First-principles data

Sr3CaS3O (space group Amm2)
functional: DFT (PBEsol)
ΔEf: -2.25 eV atom⁻¹

BiScO3 (space group R3c)
functional: hybrid DFT (HSE06)
ΔEf: -2.40 eV atom⁻¹

monoclinic Mg2ScPd2 (space group C2/m), under uniaxial strain of +1.6% in the [001] direction, other dimensions fixed
functional: DFT (r2SCAN)
lowest zone-centre optic mode frequency (negative when imaginary): 81.15 cm^-1

tetragonal AgInTe2 (space group I-42m), -0.5% (110) biaxial strain
functional: GW (G₀W₀@r2SCAN)
calculated bandgap energy: 1.84 eV
lab value: unstrained AgInTe2 (I-42d): band gap 0.96 eV

chalcopyrite MgSiAs2 (space group I-42d)
functional: hybrid DFT (HSE06)
ΔEf: -0.41 eV atom⁻¹

rhombohedral ordered Hf0.75Ti0.25S2 (space group R-3m)
functional: PET-OMAD-S (machine-learned potential)
average volume per atom: 21.2 Å³/atom

ZrNi2Cu3 (space group Cmmm)
functional: DFT (r2SCAN)
average volume per atom: 13.1 Å³/atom

tetragonal CaLiSn (space group I4/mmm)
functional: DFT (LDA)
density of states N(E) averaged over approximately EF ± 0.2 eV: 0.594 states/eV per atom

ThCr2Si2-type LaCo2P2 (space group I4/mmm)
functional: DFT (PBEsol)
remark: without LO-TO splitting
highest Γ-point phonon frequency: 386 cm^-1
lab value: highest zone-centre phonon 347.6 cm⁻¹ (single crystal, Raman)

Sr2CuO3 (space group Immm), -2% biaxial strain in the (010) plane
functional: r2SCAN+D4
density of states N(E) averaged over approximately EF ± 0.2 eV: 0.110 states/eV per atom

monoclinic Cs2Al2N2S (space group C2/m)
functional: DFT (PBEsol)
electron effective mass m*: 0.54 m0

tetragonal LiCuGa2Se4 (space group I-42m), uniaxially strained by +1% along [100]
functional: PET-OMAD-S (machine-learned potential)
lowest zone-centre optic mode frequency (negative when imaginary): 70.10 cm^-1

orthorhombic Hf3TaN4 (space group Pmm2)
functional: r2SCAN+D3(BJ)-ATM
density of states N(E) averaged over approximately EF ± 0.2 eV: 0.309 states/eV per atom

Fr2Rb6Te3Se (space group Fmm2)
functional: MS0
ΔEf: -1.11 eV atom⁻¹

B3P2Sb (space group P3m1), -0.5% biaxial strain in the (0001) plane
functional: SCAN
calculated Eg^dir: 1.884 eV

HfTiSe4 (space group P21)
functional: MS0
average volume per atom: 22.2 Å³/atom

orthorhombic BePbS2 (space group Pmc21)
functional: PET-MAD-S 1.6 (machine-learned potential)
average volume per atom: 23.4 Å³/atom

monoclinic Au4SnSb (space group C2/m)
functional: DFT (PBEsol)
average volume per atom: 20.6 Å³/atom

orthorhombic AgCOBr (space group Pmn21)
functional: HSE06+BSE
EB of the lowest-lying direct exciton: 1.533 eV
energy of the lowest optically active exciton: 2.761 eV
BSE refractive index at 589 nm: 2.118

cubic ZrCoPtZn (space group F-43m)
functional: hybrid DFT (HSE06)
average volume per atom: 15.7 Å³/atom

LaPtBiO6 (space group P312)
functional: hybrid DFT (HSE06)
calculated Eg^dir: 3.445 eV
directional harmonic mean hole mass ⟨1/mh*⟩⁻¹: 2.022 m0

cubic ZrNbAl4 (space group F-43m)
functional: PET-MAD-S 1.6 (machine-learned potential)
remark: without LO-TO splitting
highest Γ-point phonon frequency: 533 cm^-1

trigonal ordered GaAs0.5Sb0.5 (space group P3m1), under uniaxial strain of +2.4% in the [11-20] direction, other dimensions fixed
functional: DFT (PBEsol)
lowest zone-centre optic mode frequency (negative when imaginary): 36.81 cm^-1

triclinic TlGaCl5F (space group P1)
functional: DFT (r2SCAN)
electron effective mass m*: 0.51 m0